Calculated properties

cubic Laves phase NbCr2 by MACE-MPA-0 (machine-learned potential) => volume per atom 14 A^3/atom [expt.: volume 14.13 Å³/atom (diffraction)]
Zn2SnSiO6 [#146] by DFT (PBEsol) => CBM effective mass 0.24 m₀
BiIn3O6 [R3], +1% uniaxial strain along [11-20] by PET-OMAD-S (machine-learned potential) => volume per atom 14 A^3/atom
CaGe3Se2S2 [#123] by PET-MAD-S 1.6 (machine-learned potential) => shear modulus (VRH average) 37.92 GPa, isotropic Young's modulus in the Voigt–Reuss–Hill (VRH) scheme 94.80 GPa, C11 158.0 GPa, C12 15.96 GPa, C13 14.90 GPa, C33 161.2 GPa
hafnium titanium vanadium oxide HfTi2VO8 [#8] by DFT (PBE) (remark: doubtful: the gap is so narrow that the bands may be inverted) => direction-averaged hole mass m_h (harmonic mean) 2.217 m₀
TaAs [I41md], -1.5% biaxial strain in the (001) plane by DFT (PBE) => strain-induced change in total energy 7.573 meV per atom, average in-plane normal stress (+ tensile, − compressive) -4.703 GPa
cubic caesium germanium chloride [#221] by TASK => CBM effective mass 0.19 m₀
L12 FePd3 [#221] by CHGNet 0.3.0 (machine-learned potential) => volume per atom 15 A^3/atom
titanium nickel phosphide Ti4Ni3P8 [#115], -2.4% biaxial strain in the (001) plane, other dimensions held by DFT (PBE) => DOS within ~0.4 eV of E_F 0.444 states/eV per atom, strain-induced change in total energy 19.91 meV per atom, average in-plane normal stress (+ tensile, − compressive) -9.367 GPa
Pb2SSe [#59] by DFT (PBE) => wavenumber of the lowest-lying optical phonon at the Brillouin zone centre (negative if imaginary) -31.63 cm^-1
zirconium niobium oxide ZrNbO4 [#166], -0.75% uniaxial strain along [11-20] by DFT (PBEsol) => DOS within ~0.2 eV of E_F 0.919 states/eV per atom, strain-induced change in total energy 0.407 meV per atom, axial stress under uniaxial loading (tensile positive) -1.190 GPa
yttrium barium copper oxide YBa2Cu3O7 [#47], +0.5% biaxial strain in the (001) plane by PET-MAD-S 1.6 (machine-learned potential) => volume per atom 13 A^3/atom [expt.: unstrained YBa2Cu3O7 (Pmmm): volume 13.25 Å³/atom (diffraction)]